Simulation summary

According to r2SCAN meta-GGA, rock salt baria has a volume per atom of 21 A^3/atom.

According to r2SCAN meta-GGA, rhombohedral ScTiCN (space group R3m) has a volume per atom of 11 A^3/atom.

At the r2SCAN meta-GGA level, schafarzikite-type MgSb2O4 shows a volume per atom of 15 A^3/atom.

According to r2SCAN+rVV10, rock-salt CdS (space group Fm-3m) has a volume per atom of 20 A^3/atom. When CdS (F-43m) is measured, the volume is 24.81 Å³/atom (diffraction).

At the HSE06 hybrid DFT level, cubic ordered ZnSe0.875S0.125 (space group F-43m) shows a volume per atom of 23 A^3/atom.

At the r2SCAN meta-GGA level, Ni4Al3Si5 (space group P-43m) shows a volume per atom of 13 A^3/atom.

According to r2SCAN meta-GGA, tetragonal LuHfAu4 intermetallic (space group P4/mmm) has a volume per atom of 19 A^3/atom.

At the r2SCAN meta-GGA level, Hf4TaN4 (space group I4/m) shows a volume per atom of 12 A^3/atom.

At the r2SCAN+rVV10 level, triclinic PbAl2P2Te2S8 (space group P1) shows a volume per atom of 28 A^3/atom.

According to r2SCAN meta-GGA, monoclinic Hf4Ti2RhIr5Bi2Sb4 (space group P2_1/m) has a volume per atom of 20 A^3/atom.

According to r2SCAN meta-GGA, tetragonal potassium thallium rhenium oxide (KTlRe2O8) (space group I-4) has a volume per atom of 18 A^3/atom.

According to r2SCAN+U+rVV10, trigonal Co7Si6O12Cl14 (space group P-3) has a volume per atom of 18 A^3/atom.

According to r2SCAN+U, monoclinic CaYNbVO6 (space group Pc) has a volume per atom of 12 A^3/atom.

According to r2SCAN+rVV10, monoclinic copper zirconium telluride (Cu2ZrTe3) (space group C2/m) has a volume per atom of 25 A^3/atom.

According to r2SCAN+rVV10, monoclinic Po5Te4I (space group C2/m) has a volume per atom of 36 A^3/atom.

At the r2SCAN+U level, orthorhombic nickel manganese platinum oxide (NiMnPt2O6) (space group Cmmm) shows a volume per atom of 11 A^3/atom.